## ordered SrPb₂Te₂.₅S₀.₅ [C2/m, #12], fixed Sr₂Sn₄Te₅S cell
hybrid DFT (HSE06) results
remark: without LO-TO splitting
top optical phonon: 210 cm-1

## BiLi₄K₂Sb [Pmm2, #25]
HISS results
lowest optical phonon at the zone centre (negative if imaginary): 65.90 cm⁻¹

## InPt₂Cd [Pmm2, #25]
DFT-PBEsol results
energy of formation: -0.38 eV/atom

## Ba2C [P4/nmm]
DFT (r2SCAN) results
density of states within about 0.2 eV of the Fermi level: 1.334 states/eV per atom

## VMo₂C [P6₃/mmc, #194], fixed Ti₂VC cell
PBEsol+DMFT results
largest lasting moment of a d shell in the paramagnet: 0.645 μB
largest instantaneous moment of a d shell: 2.051 μB
mass enhancement of the quasiparticles: 1.446

## In3Ga3Sb2P4 [Cm]
DFT (r2SCAN) results
density: 4.990 g/cm³
mean distance to the nearest neighbour: 2.473 Å
lattice constant a: 15.59 Å
lattice constant b: 4.150 Å
lattice constant c: 9.836 Å
β of the conventional cell: 105.6 °

## ZnIrCa₂C [P4/mmm, #123]
SOGGA results
volume: 19.2 Å³/atom

## Ga4NAs3 [Amm2]
hybrid DFT (HSE06) results
density of states within about 0.2 eV of the Fermi level: 0.061 states/eV per atom

## In₂Ni₂Sb [P3̄m1, #164], fixed Au₂In₂Sb cell
DFT-PBEsol results
remark: without LO-TO splitting
top optical phonon: 194 cm-1

## magnesium pyrovanadate (Mg₂V₂O₇) [C2/m, #12]
DFT (r2SCAN) results
hole mass (harmonic mean over directions): 2.087 m_e

## ordered La₃P₂Te₀.₅Se₀.₅ [C2/m, #12]
PET-OMat-S (machine-learned potential) results
energy of formation: -1.71 eV/atom

## α-lithium oxide, ε_[111] = +3%, uniaxial
rigid-ion Morse (force field) results
volume: 8.4 Å³/atom
lab value: unstrained Li2O (Fm-3m): volume = 8.22 Å³/atom (diffraction)

## bcc gold
EAM (force field) results
volume: 17.3 Å³/atom
lab value: Au (Fm-3m): volume = 16.88 Å³/atom (293 K, diffraction)

## Nb₂BaNaO₆ [P4/mmm, #123]
hybrid DFT (HSE06) results
volume: 12.9 Å³/atom

## CaF2 [Fm-3m]
hybrid DFT (HSE06) results
volume: 13.7 Å³/atom
lab value: volume = 13.58 Å³/atom (diffraction)

## YLaSbN₂ [I4mm, #107]
hybrid DFT (HSE06) results
theoretical band gap: 0.00 eV

## TlO [I4/mmm, #139], fixed InO cell
WC results
theoretical band gap: 0.00 eV

## MgPb₄S₅ [R3̄m, #166]
HISS results
theoretical smallest direct gap: 1.246 eV

## CdZn₂BeTe₄ [Pm, #6]
DFT-PBEsol results
volume: 27.7 Å³/atom

## CuBS₂ [I4̄2d, #122], +3% isotropic strain within the (110) plane
r2SCAN+D3(BJ) results
volume: 14.5 Å³/atom

## Ba₃PCl₃ [Pm3̄m, #221]
GLLB-SC results
mean electron mass: 0.49 m_e

## Th₂NAsO [P3m1, #156], +0.5% isotropic strain within the (0001) plane
hybrid DFT (HSE06) results
theoretical smallest direct gap: 1.765 eV

## Na2TlCl3 [Immm]
r2SCAN+SOC results
energy of formation: -1.72 eV/atom

## Au₃Nb [P4/mmm, #123]
hybrid DFT (HSE06) results
volume: 17.4 Å³/atom